CsInSe3 (Cc); DFT-PBEsol; volume 34.6 Å³ per atom
CoPt6In (P4/mmm), +0.5% biaxial strain in the (001) plane; DFT-PBEsol (remark: not the ground state); volume 15.1 Å³ per atom
Au4Cu5Ti (C2/m, #12); EAM (force field); volume 14.5 Å³ per atom
CdGeLi2S3Se (Cm, #8); DFT-r2SCAN; volume 21.9 Å³ per atom
ordered Mg0.4Zn0.4Cd0.2Se0.8Te0.2 (Cm, #8), 50% unlike-species pairs, Cm ordering; DFT-PBEsol; volume 26.2 Å³ per atom
MnNb3O6 (P6322, #182); DFT-PBEsol; volume 11.7 Å³ per atom; vs lab value: MnNb3O6 (Immm): volume = 11.77 Å³/atom (298 K, diffraction)
NiPdSi4Ta2 (Pm, #6); PET-OMat-S (machine-learned potential); volume 14.8 Å³ per atom
AuPd2Sr4 (R-3m, #166); DFT-PBEsol; volume 29.0 Å³ per atom
FrK2AgAu2Sb2 (C2/m); PET-MAD-S 1.6+D3(BJ) (machine-learned potential); volume 32.1 Å³ per atom
Ta2Ag9Ni (I4/mmm), I4/mmm order with 67% unlike pairs; DFT-r2SCAN; volume 17.1 Å³ per atom
CoGeRe (P-62m, #189); PET-OMat-S (machine-learned potential); volume 13.2 Å³ per atom
tin nitride (Pnma, #62); HSEsol+SOC; volume 12.3 Å³ per atom
BiO9ScSn2Sr2 (Cmmm, #65); DFT-PBEsol; volume 13.4 Å³ per atom
AuC2Na (P4/mmm, #123), (001) biaxial strain, ε = -1%; DFT-PBEsol; volume 17.6 Å³ per atom
Ga7P2Bi2Sb3 (R3m); PET-MAD-S 1.6 (machine-learned potential); volume 27.2 Å³ per atom
K2O6TaZr (Fm-3m, #225); SevenNet-l3i5 (machine-learned potential); volume 14.1 Å³ per atom
N6Zn (C2, #5); DFT-PBEsol; volume 14.0 Å³ per atom
Ge3La4Se3Y2 (C2/m, #12); PET-OMat-S (machine-learned potential); volume 28.3 Å³ per atom
ordered Hg0.75Mg0.25S (Amm2, #38); DFT-HSE06; volume 25.2 Å³ per atom
H6MgSr2 (P-3m1, #164); SevenNet-0 (machine-learned potential); volume 12.2 Å³ per atom
Cu6GeSc2 (C2/m, #12), pressurized to 3 GPa; SevenNet-0 (machine-learned potential); volume 14.2 Å³ per atom
Cu2HgS2Se2Sn (P1, #1), pressurized to 1 GPa; DFT-PBEsol; volume 22.2 Å³ per atom
copper indium diselenide (C2/m, #12); PET-OMat-S (machine-learned potential); volume 21.4 Å³ per atom; vs lab value: CuInSe2 (I-42d): volume = 24.29 Å³/atom (diffraction)
Hf2Ge (I4/mcm), +1% uniaxial strain along [001]; MACE-MPA-0 (machine-learned potential); volume 19.5 Å³ per atom